Simulation summary

- trigonal SrGe₂Te₃ [P3̄m1]: MS-B86bl average volume per atom 30.4 Å^3/atom
- AsSBr [P-1], at 4 GPa: optB88-vdW average volume per atom 22.7 Å^3/atom
- monoclinic NaCu₂PSeS₃ [Cm]: r2SCAN average volume per atom 19.7 Å^3/atom
- SiSn [P63mc], -1% biaxial strain in the (0001) plane: PET-OMAD-S (machine-learned potential) average volume per atom 26.5 Å^3/atom
- MgHgS2 [R-3m], at 2 GPa: PBEsol average volume per atom 22.8 Å^3/atom
- cubic LiAgS [F4̄3m]: r2SCAN average volume per atom 17.7 Å^3/atom
- triclinic Mg₄Sn₃GeSb₈ [P1]: PET-OMAD-S (machine-learned potential) average volume per atom 33.5 Å^3/atom
- rhombohedral Cd₂Zn₄S₅Se [R3m]: r2SCAN average volume per atom 21.9 Å^3/atom
- trigonal CdMg₂O₃ [P3̄m1]: SevenNet-l3i5 (machine-learned potential) average volume per atom 10.9 Å^3/atom
- CaWO4 [I41/a], +1% uniaxial strain along [001]: r2SCAN average volume per atom 13.1 Å^3/atom [expt.: unstrained CaWO4 (I41/a): volume = 13.03 Å³/atom (diffraction)]
- monoclinic LaGaSeS [Pm]: TM average volume per atom 23.3 Å^3/atom
- orthorhombic CdGePBi [I2₁2₁2₁]: AM05 average volume per atom 27.7 Å^3/atom